Simulation summary

Task: estimate the HLE16 result for elemental nitrogen (No. 12) (at 2 GPa).
Answer: computed bandgap 7.42 eV
Experimentally, N2 (Pa-3) has an optical gap of 8.5 eV (film, 6 K, VUV absorption).

Task: estimate the HSE06 result for Ca₃CoO (No. 221).
Answer: computed bandgap 0.00 eV

Task: estimate the vdW-DF-C09 result for LaNa3Se3 (R-3).
Answer: computed bandgap 2.67 eV

Task: estimate the HSE06 result for ditungsten nitride (No. 136) (on the lattice of Ti2N).
Answer: computed bandgap 0.00 eV

Task: estimate the LDA result for AlVO₃ (No. 12) (spins parallel).
Answer: computed bandgap 0.00 eV

Task: estimate the HSE06 result for Ba₂Zn₂PAsO (No. 8).
Answer: computed bandgap 1.60 eV

Q: What does TASK give for Sr₂SnH₈ (No. 12) (-2% biaxial strain in the (001) plane)?
A: The computed bandgap is 3.62 eV.

Task: estimate the PBEsol+DMFT result for Cu₂GaFeO₄ (No. 187).
Answer: computed bandgap 1.67 eV
As measured, CuGa0.5Fe0.5O2 (alloy, delafossite, R-3m) has an optical gap of 3.4 eV (film, direct).

Q: What does AM05 give for Nb3Au (Pm-3n) (-1.2% biaxial strain in the (001) plane)?
A: The computed bandgap is 0.00 eV.
In experiments on unstrained Nb3Au (Pm-3n), the band gap is 0 eV (a metal, no gap).

Task: estimate the HSE06 result for MgHg₂ZnTe₄ (No. 25).
Answer: computed bandgap 1.13 eV

Q: What does PBEsol give for ZrNb₆Au (No. 38) (on the lattice of TaNb6Au)?
A: The computed bandgap is 0.00 eV.

Q: What does BEEF-vdW give for CaTiPb₂O₆ (No. 216) (on the lattice of CaZrPb2O6)?
A: The computed bandgap is 1.39 eV.